A15 Mo3Al (Pm-3n), neutral C interstitial, 32-atom cell, Mo-rich; vdW-DF-C09 (remark: doubtful: it includes the strain energy of another functional's geometry); energy of formation 2.70 eV
ordered WS0.5Se1.5 (#26), 2D sheet, 1 layer; optB88-vdW; theoretical minimum direct band gap 1.626 eV
hexagonal diamond Si (#194); HSE; theoretical electronic band gap 1.00 eV; vs observed: band gap = 1.2 eV (4-layer polytype, optical transmission)
Zn3S2Se (Imm2); PET-MAD-S 1.6+D3(BJ) (machine-learned potential); ΔHf -0.99 eV per atom
GaAl2N3 (gallium aluminum nitride) (#156); GGA-PBE; theoretical maximum bandgap in the neighbourhood of the Fermi energy 3.020 eV; theoretical E_gap (HOMO-LUMO) 3.020 eV; vs observed: GaAl2N3 (alloy, P63mc): band gap = 4.87 eV (film, optical transmittance and reflectance)
MgInAlO4 (magnesium indium aluminum oxide) (#160), neutral vacant indium site (Va_{In}), 28-atom cell; GGA-PBE; theoretical maximum bandgap in the neighbourhood of the Fermi energy 2.456 eV; theoretical E_gap (HOMO-LUMO) 0.000 eV
WMoS2Se2 (#8), 2D sheet, 5 layers; HSE06@PBE; theoretical minimum direct band gap 1.844 eV; vs observed: WMoS2Se2 (alloy, P63/mmc): optical gap = 1.74 eV (nanostructure, UV-Vis absorbance)
SnBiSbS4, 2D sheet; GGA-PBEsol (remark: doubtful); E_vac − E_CBM 5.27 eV
Ga5P2As3 (Cm); GGA-PBEsol; mean atomic volume 21.6 Å³ per atom
KNiPS4 (#136), barium-for-potassium substitution (Ba_{K}), 1 in 4; GGA-PBEsol (remark: doubtful); volumetric strain based on volume per atom -1.745 %
ordered Ge1.5Si1.5N4 (#146), neutral silicon interstitial (Si_{i}), 28-atom cell, from the pure elements; PET-OMat-S+D3(BJ) (machine-learned potential); energy of formation 6.64 eV
Fe2Co3PtNi2 intermetallic (#47), manganese-for-iron substitution (Mn_{Fe}) (next to 4 Co, 4 Ni and 4 Pt), 12.5% Mn; GGA-PBEsol; unit cell dimension a 3.587 Å; lattice parameter b 3.594 Å; lattice parameter c 7.011 Å; average distance from the impurity site to the 12 nearest atoms 2.570 Å; volumetric strain based on volume per atom 0.245 %
PtNiSi2 (platinum nickel silicide) (#99), silver-for-platinum substitution (Ag_{Pt}), 1 in 8; GGA-PBEsol; near-Fermi-level density of states (DOS, window half-width ≈ 0.4 eV) 0.322 states/eV per atom
YCI, neutral I vacancy in a sheet, 24-atom cell; GGA-PBEsol (remark: doubtful); work function 4.55 eV
AlH3 (Pnnm), neutral H vacancy (site 2 of 4), 48-atom cell, Al-rich; PBE+D3(BJ); energy of formation 1.38 eV
rhombohedral Bi2Se3 (R-3m), sheet, 3 layers; HSE06@PBE; E_vac − E_CBM 4.99 eV
Cd2MgSe3 (I-4m2); PBE+D3(BJ); theoretical minimum direct band gap 1.178 eV
Ti3CN2 (001) (#139), 6.4 Å film; r²SCAN+rVV10 (remark: doubtful: it includes the strain energy of another functional's geometry); surface energy γ 1.64 J/m2
θ-Al2O3 (C2/m), neutral O vacancy (site 2 of 3), 30-atom cell; GGA-PBE; theoretical maximum bandgap in the neighbourhood of the Fermi energy 3.540 eV; theoretical E_gap (HOMO-LUMO) 3.540 eV; vs observed: undoped Al2O3 (θ, C2/m): band gap = 7.4 eV
PbFCl-type ZrOS (100), 19.9 Å film; PBEsol0; theoretical minimum direct band gap 2.571 eV
BiSbSTe2 (#160), neutral antisite antimony on the bismuth sublattice (Sb_{Bi}), 35-atom cell; PBE+D3(BJ); mean outward displacement of first-shell atoms from the defect site -0.049 Å; displacement d_max of the most displaced host atom 0.079 Å
baddeleyite-type TiO2 (010) (#14), 9.7 Å film; GGA-PBEsol; theoretical minimum direct band gap 1.986 eV; vs observed: bulk TiO2 (anatase, I41/amd): smallest direct gap = 3.5 eV
BaTiO3 (Pm); GGA-PBE; unit cell dimension a 3.996 Å; lattice parameter b 3.996 Å; lattice parameter c 4.227 Å
Ba2Sr3Ta2Nb2O15 (P3m1); SevenNet-l3i5+D3(BJ) (machine-learned potential) (remark: doubtful: the cell and its end members may not have kept one structure); E_mix (ref. Ba5Ta2Nb2O15 and Sr5Ta2Nb2O15, both P-3m1) 5.413 meV/atom
ordered LiSe0.5S0.5 (#186); PET-OMat-S (machine-learned potential); G_Hill 15.93 GPa; E_VRH 41.33 GPa; Γ-point frequency of the computational cell's topmost phonon branch 338.7 cm^-1; E_mix (ref. LiS and LiSe, both P63/mmc) 13.89 meV/atom; Poisson's ratio νH in the Hill approximation 0.297; longitudinal wave velocity of the polycrystalline aggregate 4.371 km s⁻¹
ScGaAl2O6 (scandium gallium aluminum oxide) (#146), neutral vacant aluminum site (Va_{Al}) (site 1 of 2), 40-atom cell, from the pure elements; rSCAN (remark: doubtful: it includes the strain energy of another functional's geometry); energy of formation 12.95 eV
Mg8S6TeSe (#6); GGA-PBEsol; avg. distance from Se to its 4 NNs 2.569 Å; avg. distance from Te to its 4 NNs 2.732 Å
1T-NiTe2 (10-10), 6.6 Å film; SevenNet-l3i5 (machine-learned potential); surface energy γ 0.29 J/m2
Ga3AlP2As2 (#6), silicon-for-gallium substitution (Si_{Ga}) (site 3 of 3), under +1.6% of biaxial strain in the (001) plane (on the ordered crystal's own axes), 16.7% Si; GGA-PBE; unit cell dimension a 5.703 Å; lattice parameter b 4.040 Å; lattice parameter c 7.817 Å; average distance from the impurity site to the 4 nearest atoms 2.350 Å; volumetric strain based on volume per atom -1.044 %
ZnBi (Pbca); GGA-PBE; near-Fermi-level density of states (DOS, window half-width ≈ 0.4 eV) 0.122 states/eV per atom
Ga3P2As (11-20) (#156), 3.9 Å film; HSE06@PBE; E_vac − E_CBM 3.42 eV
YSc2InN4 (yttrium scandium indium nitride) (#119), (100) facet, 9.3 Å film; PET-OMat-S (machine-learned potential); surface energy γ 0.88 J/m2